DFT results

* copper zinc bromide (Cu2ZnBr4) (I-42m): DFT-r2SCAN (remark: without LO-TO splitting) ω_max(Γ) 206 cm-1
* HgGeS (P3m1), -1.2% biaxial strain in the (0001) plane: r2SCAN+rVV10 lowest zone-center optical phonon frequency (negative if imaginary) 20.80 cm-1
* Cu2InGaTe4 (I-4), +2.25% biaxial strain in the (110) plane: DFT-r2SCAN lattice constant c 12.54 Å, crystal density 5.748 g/cm3, mean NN distance 2.637 Å, distance from copper to the closest atom in its first coordination shell 2.597 Å, distance from copper to the furthest atom in its first coordination sphere 2.633 Å, strain perpendicular to the (110) plane -1.464 %
* bismuth niobium oxide (BiNbO4) (C2/c), biaxial ε∥ = -1%, (001) plane: MACE-MPA-0 (machine-learned potential) mean atomic volume 13.4 Å³ per atom; vs experiment: unstrained BiNbO4 (P-1): volume = 13.55 Å³/atom (diffraction)
* intermetallic Pt5Zn (C2/m): MACE-MPA-0 (machine-learned potential) lowest zone-center optical phonon frequency (negative if imaginary) 63.32 cm-1
* intermetallic NiRu (P4/mmm), lattice parameters set to NiPt values: PBEsol+DMFT largest screened d-shell local moment in the paramagnetic phase 0.287 Bohr magnetons, largest unscreened (instantaneous) d-shell local moment 1.628 Bohr magnetons, quasiparticle mass renormalization 1.474
* ordered RbNa0.5Li0.5ZnO2 (Cm): DFT-r2SCAN mean atomic volume 15.1 Å³ per atom
* gallium chloride (GaCl3) (R-3), at p = 3 GPa: rVV10 lowest zone-center optical phonon frequency (negative if imaginary) 84.00 cm-1